Calculated properties

Within hybrid DFT (HSE06), TaGe in Fm-3m, No. 225 is found to have a computed E_gap of 0.0 eV.
Within hybrid DFT (HSE06), SnZrLaKO6 in P-421m, No. 113 is found to have a computed E_gap of 4.6 eV.
Within hybrid DFT (HSE06), LuSr2O3F in P4/nmm, No. 129 is found to have a computed E_gap of 4.6 eV.
C14H4S12 in P-1, No. 2 (pressurized to 2 GPa) was studied in TASK, where its computed E_gap equals 1.2 eV.
Within hybrid DFT (HSE06), Pb2FeMoO6 in Fm-3m (on the lattice of Ba2FeMoO6) (remark: doubtful) is found to have a computed E_gap of 0.0 eV.
Within hybrid DFT (HSE06), Sc6MnTeSe in P-62m is found to have a computed E_gap of 0.0 eV.
Hg3Cd5Se6Te2 in R3m, No. 160 was studied in hybrid DFT (HSE06), where its computed E_gap equals 0.2 eV.
Within revM11, monoclinic strontium aluminate ((010) plane strained biaxially by -1.5%) is found to have a computed E_gap of 11.5 eV. In the lab, unstrained SrAl2O4 (P21) shows an optical gap of 6.5 eV (onset of fundamental absorption in VUV spectra).
AgCr3Se8 in C2/m, No. 12 was studied in DFT (LDA), where its computed E_gap equals 0.0 eV.
Ir2V3Zr3 in Pmm2, No. 25 was studied in r²SCAN+SOC, where its computed E_gap equals 0.0 eV.
Within DFT (r2SCAN), Al3Cd4CuBa2 in P-4m2, No. 115 is found to have a computed E_gap of 0.0 eV.
Within DFT (LDA), Al2Ni3Co in Pmmm, No. 47 (↑↑↓ spin order) is found to have a computed E_gap of 0.0 eV.
Cu2TiSe2Te in Imm2 (on the lattice of Cu2SnSe2Te) was studied in DFT (r2SCAN), where its computed E_gap equals 0.5 eV.
Al3Pd2Hf3 in P-62m, No. 189 was studied in DFT (r2SCAN), where its computed E_gap equals 0.0 eV.
GaBN2 in Aem2 (on the lattice of AlBN2) was studied in rev-vdW-DF2, where its computed E_gap equals 2.6 eV.
Within r²SCAN+rVV10, bcc lanthanum is found to have a computed E_gap of 0.0 eV. In experiments on La (Im-3m), the band gap is 0 eV (γ, metallic, no gap).